Calculated properties

Cu2WTe4 (I-42m, tetragonal) was studied in HSE, where its theoretical direct band gap equals 1.38 eV and its bandgap calculated with spin–orbit coupling (SOC) equals 1.04 eV.
BaCa4Te5 (R-3m, rhombohedral) was studied in HSE, where its theoretical direct band gap equals 3.01 eV and its bandgap calculated with spin–orbit coupling (SOC) equals 1.82 eV.
Within HSE, tetragonal Cu2S is found to have a theoretical direct band gap of 1.95 eV. In the lab, Cu2S (monoclinic low chalcocite, P21/c) shows a smallest direct gap of 1.47 eV (nanostructure, film, UV-visible reflectance).
NaCaBiMoO6 (Pna21, orthorhombic) was studied in HSE, where its theoretical direct band gap equals 3.91 eV and its bandgap calculated with spin–orbit coupling (SOC) equals 3.85 eV.
Tb6IrI10 (P-1, triclinic) was studied in HSE (remark: 4f levels left out), where its theoretical direct band gap equals 0.54 eV.
Within HSE, ScPdAs (F-43m, cubic) is found to have a theoretical direct band gap of 1.06 eV and a bandgap calculated with spin–orbit coupling (SOC) of 0.70 eV.
BiMo2O7(O3) (P21/m, monoclinic) was studied in HSE, where its theoretical direct band gap equals 3.48 eV.
Within HSE, LuBi2Cu3O3Se3 (Pmmn, orthorhombic) is found to have a theoretical direct band gap of 1.85 eV and a bandgap calculated with spin–orbit coupling (SOC) of 1.34 eV.
RbKSn2O3 (P213, cubic) was studied in HSE, where its theoretical direct band gap equals 1.97 eV and its bandgap calculated with spin–orbit coupling (SOC) equals 1.83 eV.
LiAl5Sb4Te2 (C2, monoclinic) was studied in HSE, where its theoretical direct band gap equals 1.86 eV and its bandgap calculated with spin–orbit coupling (SOC) equals 1.64 eV.
Within HSE, La12Sc8Al11BO48 (I-4, tetragonal) is found to have a theoretical direct band gap of 4.99 eV, a bandgap calculated with spin–orbit coupling (SOC) of 4.98 eV, a theoretical density of 5.08 g/cm3 and a ΔE vs. competing phases of 30 meV atom⁻¹.
Ba3ScTi2O9 (Cmcm, orthorhombic) was studied in r²SCAN, where its theoretical direct band gap equals 0.69 eV.
PbBi4Si5O18 (Pm, monoclinic) was studied in HSE, where its theoretical direct band gap equals 3.36 eV.
Within HSE, NaSrSiTe3 (C2/m, monoclinic) is found to have a theoretical direct band gap of 2.71 eV and a bandgap calculated with spin–orbit coupling (SOC) of 2.54 eV.
Within r2SCAN+rVV10, Cd6ZnSb2Te4 (C2/c, monoclinic) is found to have a theoretical direct band gap of 0.67 eV.
Ag2MgSnSe4 (I-4) was studied in HSE, where its theoretical direct band gap equals 1.31 eV and its bandgap calculated with spin–orbit coupling (SOC) equals 1.25 eV.
Within HSE, Sn6SiO8 (P63mc, hexagonal) is found to have a theoretical direct band gap of 2.54 eV.
GaAlN2 (Cmmm, orthorhombic) was studied in HSE, where its theoretical direct band gap equals 4.24 eV.
Within HSE, K2Li2SrNiAs2S2 (Pmma, orthorhombic) is found to have a theoretical direct band gap of 1.44 eV and a bandgap calculated with spin–orbit coupling (SOC) of 1.44 eV.
β-Sr2SiO4 (P21/c) was studied in HSE, where its theoretical direct band gap equals 6.35 eV, its theoretical density equals 4.51 g/cm3 and its ΔE vs. competing phases equals -51 meV atom⁻¹. When Sr2SiO4 (phase not stated) is measured, the density is 4.506 g/cm³.
Within HSE, Ga2AlP3 (P3m1, trigonal) is found to have a theoretical direct band gap of 2.64 eV.
Ca3In2Si3O12 (Ia-3d, cubic) was studied in HSE, where its theoretical direct band gap equals 5.66 eV.
Within HSE, RaBa(O2)2 (C2/m, monoclinic) is found to have a theoretical direct band gap of 3.97 eV.
VO2F (P21/c, monoclinic) was studied in HSE, where its theoretical direct band gap equals 3.27 eV.
Within HSE, SrO (Pm-3m) is found to have a theoretical direct band gap of 4.39 eV. As measured, SrO (phase not stated) has a smallest direct gap of 5.79 eV (2 K, at X).
Within HSE, IrBiSb (P21/c) is found to have a theoretical direct band gap of 0.61 eV and a bandgap calculated with spin–orbit coupling (SOC) of 0.28 eV.
TlDyTe2 (R-3m, rhombohedral) was studied in HSE (remark: 4f levels left out), where its theoretical direct band gap equals 1.93 eV and its bandgap calculated with spin–orbit coupling (SOC) equals 0.83 eV.
Within HSE, Ca13Cd4O17 (P4/mmm, tetragonal) is found to have a theoretical direct band gap of 2.89 eV.
Within HSE, NaY11Zr3TcO24 (P1, triclinic) is found to have a theoretical direct band gap of 2.36 eV.
Within r²SCAN, AgMg2ScTe4 (I-42m, tetragonal) is found to have a theoretical direct band gap of 2.38 eV and a bandgap calculated with spin–orbit coupling (SOC) of 2.01 eV.
Cd3(CO3)(SeO3)(OH)2 (Pnma, orthorhombic) was studied in HSE, where its theoretical direct band gap equals 4.87 eV.
Within r2SCAN+D4, BSe (Cmc21) is found to have a theoretical direct band gap of 2.64 eV.